Computed values

Crystal & Space group & Theory & Enthalpy of formation [eV atom⁻¹] & observed \\
\hline
Zr-Nb-Pb compound Zr2Nb7Pb & P4/mmm & r2SCAN & -0.03 & - \\
LiVRuSi & P4/nmm & r2SCAN & -0.40 & - \\
silver telluride AgTe2 & P-3m1 & rev-vdW-DF2 & 0.01 & - \\
titanium nitride Ti5N4 & I4/m & r2SCAN & -1.81 & - \\
magnesium titanium aluminum boride Mg3Ti2AlB12 & P6mm & r2SCAN & -0.49 & - \\
Li5B6C6 & P-31m & r2SCAN & -0.35 & - \\
beryllium scandium sulfide BeSc2S4 & Fd-3m & r2SCAN & -1.84 & - \\
scandium beryllium silicide ScBeSi & P63/mmc & r2SCAN+rVV10 & -0.64 & - \\
germanium selenide (GeSe) & R-3m & r2SCAN+rVV10 & -0.19 & GeSe (Pnma): formation enthalpy -50.3 kJ/mol, or -0.261 eV/atom (298.15 K, fluorine combustion calorimetry) \\
TlNbI3Br3 & R3 & vdW-DF-cx & -0.64 & - \\
gallium selenide Ga2Se5 & P21212 & r2SCANh & -0.51 & - \\
C14 MgCo2 & - & r2SCAN & 0.02 & - \\
SnS & P-43m & r2SCAN+rVV10 & -0.44 & SnS (Pnma): formation enthalpy -100 kJ/mol (298 K) \\
Ra-Th-Au compound Ra2ThAu6 & P6/mmm & r2SCAN & -0.74 & - \\
CeOBr2 & P63/mmc & HSE06+D3 & -2.38 & - \\
YHfTaO6 & P312 & r2SCANh & -3.58 & - \\
HfTa4WN6 & P3 & r2SCAN & -1.23 & - \\
MoTeSe & Pbca & HSE06 & -0.54 & - \\
Ti2Nb2CN3 & R-3m & r2SCAN & -1.41 & - \\
Nd2HPO2 & Cmcm & r2SCAN+D4 & -2.45 & - \\
AgRh2Ir3Sb4Te2Se6 & P-1 & r2SCAN+rVV10 & -0.45 & - \\
SbI2 & Fd-3m & r2SCAN+rVV10 & 0.06 & - \\
barium chromium sulfide BaCr5S8 & C2/m & r2SCAN & -1.23 & - \\
Mo(SO4)S & P4/nmm & r2SCAN+U & -1.32 & - \\
lithium copper arsenide Li2CuAs & F-43m & r2SCAN & -0.54 & - \\
W2SeS3 & P-6m2 & r2SCAN+D4 & -0.83 & - \\
TbScSe2 & R-3m & r2SCAN & -1.92 & - \\
tungsten diselenide (WSe2) & P-6m2 & HSE06+D3 & -0.58 & WSe2 (P63/mmc): formation enthalpy -190 kJ/mol (at 298 K) \\
mercury tin arsenide HgSnAs2 & I-42d & r2SCAN & -0.04 & - \\
hafnium silicon telluride (HfSiTe) & P4/nmm & r2SCAN+D4 & -0.81 & - \\
scandium titanium nitride Sc7TiN8 & Fm-3m & r2SCAN & -2.16 & - \\
Mg3Zn3Mn2Mo7ON14 & P3m1 & r2SCAN & -0.82 & - \\